* Hg4TeSe3 (space group No. 215): SevenNet-l3i5 (machine-learned potential) average volume per atom 32.4 A^3/atom
* silver indium bismuth oxide (Ag3InBi2O6) (space group No. 12): PBE average volume per atom 17.7 A^3/atom
* palladium iridium silicide (PdIr3Si4) (space group No. 6): PBEsol average volume per atom 14.2 A^3/atom
* Pb2Si2GeC3 (space group Fmm2): PBEsol average volume per atom 16.6 A^3/atom
* CoPtCu5 intermetallic (space group No. 8): EAM (force field) average volume per atom 11.7 A^3/atom
* Ti3Ag intermetallic (space group No. 194): EAM (force field) average volume per atom 18.0 A^3/atom [lab value: Ti3Ag (P4/mmm): volume 17.31 Å³/atom (diffraction)]
* alumina (Al2O3) (space group No. 148): PBEsol average volume per atom 9.0 A^3/atom [lab value: Al2O3 (R-3c): volume 8.47 Å³/atom (diffraction)]
* NaSc2AgO4 (space group C2/m): MACE-MPA-0+D3(BJ) (machine-learned potential) average volume per atom 12.2 A^3/atom
* LiBiHfTiO6 (space group No. 146): PBEsol average volume per atom 12.1 A^3/atom
* indium (In) (space group No. 139): PET-MAD-S 1.6 (machine-learned potential) average volume per atom 26.0 A^3/atom [lab value: volume 25.49 Å³/atom (diffraction)]
* SnGeO4 (space group Cmmm): optB88-vdW average volume per atom 11.0 A^3/atom
* InGa2AlSb3As (space group No. 8): r2SCAN average volume per atom 28.9 A^3/atom
* Pb4TeSe3 (space group No. 221): GFN1-xTB (tight binding) average volume per atom 27.2 A^3/atom
* Ge2CSi5 (space group Pm): PBEsol average volume per atom 17.9 A^3/atom
* rock salt tin selenide (space group No. 225): LDA average volume per atom 25.4 A^3/atom [lab value: volume 27.27 Å³/atom (diffraction)]
* hafnium zirconium sulfide (HfZrS4) (space group No. 12): MACE-MPA-0+D3(BJ) (machine-learned potential) average volume per atom 21.8 A^3/atom
* Ta4Nb2CN2 (space group No. 5): PBE average volume per atom 13.7 A^3/atom
* copper silver iodide (Cu3AgI4) (space group No. 215): PBEsol average volume per atom 27.9 A^3/atom
* Co2IrPtNi4Si8 (space group Pm): PBE average volume per atom 12.8 A^3/atom
* NiAgCu2 intermetallic (space group No. 164): EAM (force field) average volume per atom 13.4 A^3/atom
* CaFCl (space group P63/mmc): PBE average volume per atom 18.7 A^3/atom [lab value: CaFCl (P4/nmm): volume 17.23 Å³/atom (diffraction)]
* yttrium cadmium zirconium oxide (Y2CdZrO6) (space group No. 14): MACE-MPA-0 (machine-learned potential) average volume per atom 14.2 A^3/atom
* indium gallium aluminum phosphide (InGa2Al3P6) (space group No. 8): PBEsol average volume per atom 21.1 A^3/atom
* PtPdSi (space group F-43m): PBE average volume per atom 15.7 A^3/atom